Computed values

HSEsol gives a film with its surfaces parallel to the (100) planes of MoRu2Ni (about 8 Å thick ({11-20} on the underlying hexagonal axes), with Cu for the outermost Ni) a work function of 4.42 eV.
HSEsol predicts that the (001) facet of Ta4Mo (space group I4/mmm) (8.2 Å film) (remark: doubtful: it includes the strain energy of another functional's geometry) has a specific surface energy of 3.19 J m-2.
r2SCAN+SOC predicts that a vanadium dopant on a silicon site in C54-titanium disilicide (1 in 24) (remark: doubtful: it includes the strain energy of another functional's geometry) has a substitutional energy of 1.18 eV.
TM gives Fe2Ru3Co4Ni (space group Pm) a magnetization M of 1.14 μ_B/atom.
DFT-r2SCAN gives a neutral lanthanum vacancy (V_La) (site 1 of 2) in La2ScZrAs4 (space group P2/m) (32-atom cell) an avg. 1NN radial relaxation around the defect (+ outward, − inward) of 0.004 Å and a maximum atomic displacement in the host lattice of 0.087 Å.
PBEsol+U predicts that a chlorine dopant on an iodine site (Cl_I) in SrFeO6I (space group P312) (1 in 6) (remark: not the ground state) has a net spin magnetization integrated over the cell of 30 μ_B and a largest on-site spin moment of 4.198 μ_B.
PET-OMat-S (machine-learned potential) gives FeCoZn (space group I4mm) a formation enthalpy of -0.03 eV/atom.
DFT (LDA) predicts that a nanosheet of 1T-cobalt diselenide (2 layers) has a work function of 5.53 eV.
r2SCAN+D3(BJ)-ATM gives a neutral Ga vacancy (site 1 of 3) in Sr2Pt3Ga4Sn (space group P-4m2) (30-atom cell) a DOS near E_F (about ±0.4 eV) of 0.413 states/eV per atom.
DFT (LDA) predicts that In substituting for Sn (next to 6 S) in Hf2Sn2S7Se (space group P3m1) (1 in 6) (remark: doubtful: the moment doesn't fit the electron count, so bands are partly filled on this k-mesh) has a computed widest gap in the density of states around E_F of 0.666 eV and a computed energy gap between occupied and unoccupied states of 0.000 eV.
When Na3Bi (6-layer polytype, P63/mmc) is measured, the band gap is 0.07 eV (film, 3 layers, 4.5 K, scanning tunnelling spectroscopy). vdW-DF2 predicts that the (0001) facet of sodium bismuthide (Na3Bi) (space group P-3c1) (14.4 Å film) has a computed band gap E_g of 0.00 eV.
HSE03 predicts that the (110) facet of Cs2GeBr6 (space group Fm-3m) (7.5 Å film) has an electron affinity of 4.75 eV.
DFT-PBEsol gives a neutral In vacancy (next to 4 Se) in CuIn5S4Se4 (space group P-42m) (28-atom cell, from the pure elements) (remark: doubtful) a ΔE_f of 3.18 eV.
DFT (LDA) gives the (110) surface of Ca2CdAs2 (space group Cmc21) (12.4 Å film) an E_vac − E_VBM of 3.39 eV.
EV93 gives La2Ga2Te2SeS (space group Pm) a mean high-frequency relative permittivity of 12.82 and a directionally averaged long-wavelength refractive index of 3.581.
r2SCAN+rVV10 predicts that a selenium dopant on an arsenic site (Se_As) in In2GaP2As (space group P-3m1) (1 in 4) has a DOS near E_F (about ±0.4 eV) of 0.388 states/eV per atom.
DFT-PBEsol gives Hg on the Sc site (site 1 of 4) in Hf1 O10 Sc4 Ti1 (space group Cm, #8) (1 out of 12) a net spin magnetization integrated over the cell of 1 μ_B and a largest on-site spin moment of 0.249 μ_B.
r2SCAN+D4 predicts that In5P2As3 (space group I-4m2) has an electron band mass of 0.03 m_0.
DFT-r2SCAN predicts that WMoIrAg (space group Pmm2) has a formation enthalpy of 0.20 eV/atom.
HSE12s gives hexagonal copper(II) sulfide a DOS near E_F (about ±0.4 eV) of 0.255 states/eV per atom.
DFT-HSE06 gives neutral astatine on the cadmium site (At_Cd) in a sheet of CdAt2 (36-atom cell) an electron affinity of 4.80 eV.
rev-vdW-DF2 gives an iridium dopant on an indium site (Ir_In) (6-fold site) in In3Se4 (space group R-3m) (1 in 12) a DOS near E_F (about ±0.4 eV) of 0.228 states/eV per atom.
DFT-r2SCAN gives the (10-10) facet of Rb2LiCrBr6 (space group P-3m1) (18.9 Å film) an electron affinity of 3.81 eV.
DFT-HSE06 predicts that neutral interstitial hydrogen (H_i) in Pd3CuO6 (space group R3) (40-atom cell) has a DOS near E_F (about ±0.4 eV) of 0.333 states/eV per atom.